Crystal  Symmetry  System  Functional  Result  measured
hexagonal S$_2$W  P6$_3$/mmc  -  HSE06@PBE  calculated band gap 1.3 eV  band gap 1.35 eV (2H, single crystal, 300 K, indirect, optical absorption)
rhombohedral AlInO$_3$  R3m  -0.8% uniaxial strain parallel to [0001]  PBEsol  calculated smallest direct gap 2.187 eV  -
ordered InTe0.5Se0.25S0.25  P3m1, No. 156  -  PBE+D3(BJ)  lattice constant a 4.133 Å; lattice constant c 16.82 Å; density 5.508 g/cm³; mean distance to the nearest neighbour 2.717 Å  -
Ge8Si7C  Cm  -  PBEsol  density of states within about 0.4 eV of the Fermi level 0.080 states/eV per atom  -
4H-SiC  P63mc  -1.6% biaxial strain in the (0001) plane  EDIP (force field)  volume 10 Å³/atom  unstrained SiC (R3m): volume 10.36 Å³/atom (diffraction)
monoclinic Ta$_2$TiW$_3$  P2/m  +2.4% equibiaxial strain in (100), other strain components zero  LDA  density of states within about 0.2 eV of the Fermi level 1.067 states/eV per atom  -
rhombohedral AlInS$_3$  R3c  +2% isotropic strain within the (0001) plane  PBE0@PBE  calculated band gap 3.1 eV  -
cubic PY  Fm$\bar{3}$m  -  PBE  Poisson's ratio (Hill average) 0.213; longitudinal speed of sound in a polycrystal 6.215 km/s; transverse speed of sound in a polycrystal 3.751 km/s; elastic Debye temperature 434.9 K  -
MgAl2O4  Imma  -  HSE06@PBE  calculated smallest direct gap 6.584 eV  -
tetragonal Bi$_2$InTl  P4/mmm  -  PBEsol  volume 29 Å³/atom  -
trigonal Al$_2$CMo$_2$N$_3$  P3m1  -  PBE  energy of formation -0.3 eV/atom  -
Ga2BN3  R3  -  r2SCAN  hole mass (harmonic mean over directions) 0.615 m_e  -